Calculated properties

| crystal | symmetry | case | method | remark | result | lab value |
|---|---|---|---|---|---|---|
| CsKPdI2Cl2 | P2/m | - | PBEsol | - | S-wave velocity of the polycrystalline material 1.247 km s⁻¹; elastic Debye temperature θD 125.2 K | - |
| CsCl-type RhIn | Pm-3m | -0.8% biaxial strain in the (110) plane | HISS | - | volume per atom 16 Å³/atom | unstrained RhIn (Pm-3m): volume = 16.32 Å³/atom (diffraction) |
| manganese hexafluorotitanate (MnTiF6) | Fm-3m | - | MACE-MPA-0 (machine-learned potential) | - | volume per atom 16 Å³/atom | - |
| Ta2NbAsN2 | Amm2 | - | r²SCAN | - | electronic density of states near the Fermi level (within about 0.2 eV) 0.068 states/eV per atom | - |
| Ba2MgInZn2Ga4 | C222 | under biaxial strain of -1.5% in the (001) plane | PBEsol | - | elastic strain energy 3.385 meV atom⁻¹; average in-plane stress (tensile positive) -1.604 GPa | - |
| chalcopyrite copper indium sulfide | I-42d | under biaxial strain of -1.5% in the (001) plane | r²SCAN | - | volume per atom 21 Å³/atom | unstrained CuInS2 (I-42d): volume = 21.22 Å³/atom (diffraction) |
| Heusler TiFe2Ge | - | - | HSE06 | - | volume per atom 12 Å³/atom | - |
| zinc blende magnesium selenide | F-43m | - | HSE06 | - | computed band gap Eg 3.6 eV | band gap = 4.05 eV (zinc blende, 300 K) |
| CaNi3ZnAl | P2/m | - | HISS | without LO-TO splitting | highest Γ-point phonon frequency 358 cm^-1 | - |
| LaAuOS | P4/nmm | - | r²SCAN | - | theoretical density 8.558 g cm⁻³; avg. NN distance rNN 2.546 Å; length of lattice vector a 4.062 Å; unit cell dimension c 9.031 Å; ⟨d⟩ from the Au site to its 4 NNs 2.714 Å | - |
| HfPtSi | P63mc | - | PBEsol | - | formation enthalpy -1.0 eV atom⁻¹ | - |
| ScNaS2 | R-3m | - | r²SCAN | - | minimum optical phonon frequency ω_min at the Γ point (imaginary modes negative) -98.45 cm^-1; orientationally averaged electronic relative permittivity εr,∞ 4.910; zero-frequency electronic refractive index (directional average) 2.216 | - |